When MnNi5 (Cmmm) is calculated with r2SCAN+DMFT at 600 K with a fixed double counting, the sensitivity of the electrical resistivity to a factor-of-ten decrease in the assumed scattering rate is 33 %, the S²σ (paramagnetic, DMFT, T = 600 K) is 0.2 μW/(cm K²) and the paramagnetic DMFT electronic thermal conductivity at 600 K is 30.4 W/m-K. When SrGa$_2$Se$_4$ (Cccm) is calculated with HSE06, the calculated direct band gap is 2.88 eV. We ran HSE06 on Ga$_4$GeSb$_2$Te (I$\bar{4}$2m) and found that its calculated direct band gap is 0.83 eV and its calculated band gap including spin-orbit coupling is 0.60 eV. When TiCuSi (Pnma) is calculated with linear response in r2SCAN, the electron-phonon coupling constant λ is 0.27. When Mn$_2$CoAl (Fm$\bar{3}$m) is calculated with r2SCAN, the volumetric mass density is 6.28 g/cm^3, the ΔE vs. competing phases is -7 meV per atom, the cohesive energy (E$_{coh}$) is 4.01 eV per atom and the DOS at the Fermi level is 0.36 per eV per atom. We ran r2SCAN on the Y$_3$CTe(010) surface (Cmcm) and found that its surface formation energy is 0.6 J m-2. When Fe$_5$Pd$_7$ (C2/m) is calculated with r2SCAN, the cell volume per atom is 14 Å^3/atom. We ran r2SCAN on Nd$_3$CuGa$_3$ (C2/m) and found that its shear modulus μ is 31 GPa and its elastic modulus (E) is 80 GPa. We ran r2SCAN+U on GdCu$_6$O$_8$Cl (Fm$\bar{3}$m) (remark: the magnetic order is undecided) and found that its largest atomic magnetic moment is 6.84 μ_B, its magnetisation μ$_{0M}$ is 0.18 T, its unsigned degree of spin polarisation at E$_F$ is 100 % and its lowest energy among non-FM spin configurations, referenced to FM is -2 meV per magnetic atom. We ran r2SCAN on the BaSrBiSbO$_6$(0001) surface (R3) (remark: perhaps lowered by a distortion) and found that its surface formation energy is 0.8 J m-2. We ran r2SCAN on Zr$_2$AsO$_2$ (I4/mmm) and found that its K$_0$ is 167 GPa. When Ba$_2$ThTiO$_6$ (P4/mmm) is calculated with r2SCAN, the K$_0$ is 142 GPa. When K$_3$Se$_2$S (P$\bar{6}$2m) is calculated with r2SCAN, the effective electron mass m$_n$* in the direction of lowest mass is 0.15 mₑ, the heaviest principal electron mass is 2.82 mₑ, the energy separation to the next conduction band at the CBM is 0.32 eV, the minimum CB to CB+1 separation ΔE$_{min}$ around the CBM is 0.18 eV, the energy separation between the CBM and the opposite-spin conduction band edge is 0.00 eV and the effective hole mass m$_h$* along the direction of smallest mass is 1.01 mₑ. We ran r2SCAN+rVV10 on anti-K2NiF4-type Ca$_4$Bi$_2$O and found that its static dielectric constant ε$_0$ is 26. We ran r2SCAN on Ag2CuSbSe4 (I-4) and found that its net spin moment is 0.0 Bohr magnetons per atom. We ran r2SCAN on Sr3CaAu (Cm) and found that its ΔE$_f$ is -0.4 eV per atom. When Cu2 In1 Tb1 (Fm-3m) is calculated with r2SCAN (remark: 4f moments left out), the net spin moment is 0.0 Bohr magnetons per atom. When BaIn2Sb4 (Pnma) is calculated with r2SCAN+rVV10, the ΔE$_f$ is -0.5 eV per atom. When MgNi2Sb (Fm-3m) is calculated with r2SCAN+rVV10, the cell volume per atom is 14 Å^3/atom. In experiments on it, the volume is 13.84 Å³/atom (diffraction). When Mn$_2$Fe$_5$Al (P4/mmm) is calculated with r2SCAN, the largest atomic magnetic moment is 3.71 μ_B, the magnetisation μ$_{0M}$ is 1.30 T and the unsigned degree of spin polarisation at E$_F$ is 61 %. We ran anisotropic Eliashberg theory in PBEsol on NaZnGe (Imm2) and found that its superconducting transition temperature from anisotropic Eliashberg theory is 2.8 K. When Sc$_5$AsS$_4$ (Immm) is calculated with r2SCAN, the r.m.s. velocity on the Fermi surface is 6.47 10⁵ m/s, the a-axis plasma frequency is 5.09 eV, the ħω_p,b is 5.90 eV and the ω$_p$,c is 4.89 eV. We ran r2SCAN on Zr$_3$Au$_2$Al (Fd$\bar{3}$m) and found that its ΔE$_f$ is -0.5 eV per atom. We ran r2SCAN on the Pr$_2$GeAs(131) surface (Cmcm) and found that its surface formation energy is 0.9 J m-2. We ran r2SCAN on CuZn3InS5 (P1) and found that its r2SCAN-BTE phonon thermal conductivity at 300 K, maximised over all directions is 12.89 W/m-K. When Ta2BS (P63/mmc) is calculated with r2SCAN, for the best-conducting or the mean polarisation (remark: above a zero of ε1 at 1.00 eV that is too damped to count), the lowest plasmon resonance energy (max-conductivity or avg. polarization) is 22.40 eV. We ran r2SCAN+U on the Mg$_3$WO$_6$(11$\bar{2}$0) surface (R$\bar{3}$) and found that its surface formation energy is 1.1 J m-2. When KInSe$_2$ (I$\bar{4}$2d) is calculated with r2SCAN with independent particles and HSE06's gap, the polarization-dependent absorption edge shift is 0.83 eV, the ion-clamped dielectric constant within the independent-particle approximation (IPA) is 5.11, the photovoltaic efficiency limit for an absorber thickness of 500 nm is 13.3 % and the α at λ = 589 nm is 0.00 per μm. When BiCuO$_2$ (P2$_1$/m) is calculated with HSE06+D3, the ΔE$_f$ is -0.8 eV per atom. When Mg$_2$CdSe$_3$ (Cc) is calculated with HSEsol, the calculated band gap is 2.8 eV. We ran r2SCAN+rVV10 on Ba$_7$Tl$_3$O$_2$ (Cmmm) and found that its shear modulus μ is 19 GPa and its elastic modulus (E) is 48 GPa. We ran r2SCAN on YMg$_3$Rh (P2$_1$/m) and found that its cell volume per atom is 22 Å^3/atom.